First-principles data

| compound | symmetry | system | observed | method | remark | result |
|---|---|---|---|---|---|---|
| InAlS2Se | Cmc21 | - | - | r2SCAN+D3(BJ) | - | conduction-band effective mass 0.30 mₑ |
| CdHg2ZnTe4 | R3m, rhombohedral | neutral Hg_Te defect (next to 3 Cd and 1 Hg), 32-atom host supercell | - | TASK | - | calculated widest band gap in the vicinity of the Fermi level 0.963 eV; calculated energy gap between occupied and unoccupied states 0.963 eV |
| TaSn2S4Se2 | - | freestanding sheet | - | DFT-PBEsol | - | E_vac − EF 5.4 eV |
| BaSr2CrF8 | P-1, triclinic | - | - | HISS | - | calculated widest band gap in the vicinity of the Fermi level 5.779 eV; calculated energy gap between occupied and unoccupied states 5.779 eV; largest single-site spin moment (m_max) 3.308 Bohr magnetons |
| Hf6HgBi2 | P-62m, hexagonal | - | - | PET-OMAD-S (machine-learned potential) | - | formation energy per atom -0.2 eV atom⁻¹ |
| Hf5CoZn4 | P4/mmm, tetragonal | (110) surface plane, 9.1 Å slab | - | DFT-HSE06 | - | E_vac − EF 4.3 eV |
| Mg2PdGa8 | Cmmm, orthorhombic | Cd_Ga defect (site 1 of 3), site fraction 1/24 | - | DFT-PBEsol | - | energy of substitution 0.1 eV |
| Pd5CuAs | P4/mmm, tetragonal | Al_As defect, site fraction 1/4 | - | DFT-PBEsol | - | mean density of states in a window of roughly ±0.4 eV centred on EF 0.682 states/eV per atom |
| Mn2CoGe | F-43m, cubic | Si_Ge defect, site fraction 1/8 | - | DFT-PBEsol | doubtful: a reported test of magnetic order or of stability may not show what is said of it | total magnetic moment per cell 24 Bohr magnetons; largest single-site spin moment (m_max) 2.781 Bohr magnetons |
| delafossite PdCoO2 | R-3m, rhombohedral | Y_Pd defect, site fraction 1/7 | - | optB88-vdW | - | mean density of states in a window of roughly ±0.4 eV centred on EF 0.265 states/eV per atom |
| WMo2S5Te | P3m1, trigonal | Sb_Te defect, site fraction 1/7 | - | rVV10 | doubtful: the moment doesn't fit the electron count, so bands are partly filled on this k-mesh | total magnetic moment per cell 0.553 Bohr magnetons; largest single-site spin moment (m_max) 0.061 Bohr magnetons |
| RbLaS2 | R-3m, rhombohedral | (11-20) surface plane, 4.3 Å slab | - | DFT-PBEsol | - | ionization potential (IP) 4.7 eV |
| PdAu3In | Cmcm, orthorhombic | (110) surface plane, 8.0 Å slab | - | DFT-PBEsol | - | mean density of states in a window of roughly ±0.2 eV centred on EF 0.402 states/eV per atom |
| HgGeF6 | R-3, rhombohedral | Ag_Hg defect, site fraction 1/4 | - | PET-OMat-S (machine-learned potential) | - | energy of substitution 1.2 eV |
| Pb7F12Cl2 | P-6 | - | a = 10.274, c = 3.987 Å (diffraction) | DFT-HSE06 | - | a-axis lattice constant 10.37 angstrom; cell parameter along the c axis 4.013 angstrom |
| ZnAg2SiS4 | Fmm2, orthorhombic | - | - | DFT-r2SCAN | - | photon energy at which the absorption coefficient reaches 10 μm⁻¹ 3.370 eV; reflectance (589 nm) 20.52 %; real refractive index (589 nm) 2.652; k at 589 nm 0.094; real refractive index (193 nm) 2.336; k at 193 nm 1.413 |